ordered Hf₀.₂₅Zr₀.₅Ti₀.₂₅O₂ (I4̄) / MACE-MPA-0+D3(BJ) (machine-learned potential) / formation energy -3.5 eV per atom
tetragonal chalcocite (Cu₂S), uniaxially strained by -1% along [110] / DFT (PBEsol) / average volume per atom 14 Å3/atom [experiment: unstrained Cu2S (P43212): volume 15.02 Å³/atom (diffraction)]
Ag₆MnO₄ (P4₂/nmc) / PBE+U / maximum atom-resolved spin moment 4.500 μ_B
ordered Sn₀.₂Si₀.₈ (Cm), (001) biaxial strain, ε∥ = +2.4%, ε⊥ = 0 / DFT (PBEsol) (remark: doubtful: the gap is so narrow that the bands may be crossed or inverted) / computed minimum vertical band gap 0.071 eV
Cu₂NiTi₃S₈ (R3̄m), (0001) biaxial strain, ε∥ = +1.6%, ε⊥ = 0 / DFT (LDA) / magnetic moment per atom 0.0 Bohr magnetons per atom
Au₃Zn (R3̄m) / DFT (LDA) / formation energy -0.1 eV per atom
AlN, two-dimensional structure / SCAN / VBM depth below vacuum 5.6 eV
ordered PbS₀.₂Se₀.₄Te₀.₄ (Imm2) / PET-MAD-S 1.6 (machine-learned potential) / average volume per atom 31 Å3/atom
ordered Ge₀.₂Si₀.₈ (R3m), uniaxially strained by +3% along [112̄0] / GFN1-xTB (tight binding) / total energy per atom referenced to zero strain 6.934 meV per atom / stress along the uniaxial loading direction (positive for tension) 3.248 GPa
NbPdGe (P4/nmm) / DFT (PBEsol) / N(E) within ~0.2 eV of EF 0.668 states/eV per atom
Heusler Co2MnSi (Fm-3m) / DFT (LDA) / lowest q = 0 optical phonon frequency ν_opt (minus sign if imaginary) 267.6 cm⁻¹
CuAu-type In₀.₅Ga₀.₅As / DFT (PBE) / E − E(P3m1) -18.42 meV per atom
CdLiBi (P4/nmm), keeping the MgLiBi lattice / DFT (PBEsol) / mean nearest-neighbour distance 2.983 Å / average distance from the Cd site to its 9 nearest neighbors 3.084 Å
KAuTe₅ (Ibam) / DFT (PBE) / average volume per atom 40 Å3/atom
Y₃TlZnP₄ (P4̄3m) / SevenNet-0 (machine-learned potential) (remark: without LO-TO splitting) / highest Γ-point phonon frequency 292 cm⁻¹
Ga2AlSb3 (P3m1) / DFT (PBEsol) / computed minimum vertical band gap 0.253 eV
Sb2WO6 (Aea2), +2% biaxial strain in the (010) plane / DFT (PBEsol) (remark: doubtful) / effective mass of electrons 1.98 m₀
Ni6Ge2P (P-62m) / DFT (PBEsol) / unit cell dimension a 6.099 Å / lattice parameter c 3.173 Å / density ρ 8.585 g/cm3 / mean nearest-neighbour distance 2.279 Å / minimum first-shell coordination distance d_min of Ni 2.208 Å / first-shell Ni bond distance (max.) 2.728 Å
defect chalcopyrite CdGa₂Se₄ (I4̄) / DFT (PBEsol) / lowest q = 0 optical phonon frequency ν_opt (minus sign if imaginary) 63.57 cm⁻¹
SiC (P63/mmc) / PW91 / N(E) within ~0.2 eV of EF 0.111 states/eV per atom
Cd₂ZnS₂Se (P3m1), +0.75% equibiaxial strain in (0001) / HSE06@PBE / computed minimum vertical band gap 1.614 eV
Co₃Ni₃Cd₂C₂ (P4mm), +1.5% equibiaxial strain in (110) / TPSS / N(E) within ~0.2 eV of EF 0.738 states/eV per atom / spin polarisation in the vicinity of the Fermi level 16.92 % / maximum atom-resolved spin moment 0.967 μ_B
LaCN₂Cl (P2₁/m), +4.5% equibiaxial strain in (001) / optB88-vdW / harmonic mean of the directional hole effective masses 2.381 m₀
Co3PtSi4 (R3) / PET-OMat-S (machine-learned potential) / modulus of rigidity (Hill average) 75.09 GPa / VRH Young's modulus 200.8 GPa / stiffness matrix element C11 306.3 GPa / stiffness matrix element C12 154.4 GPa / stiffness matrix element C13 146.4 GPa / stiffness matrix element C33 348.2 GPa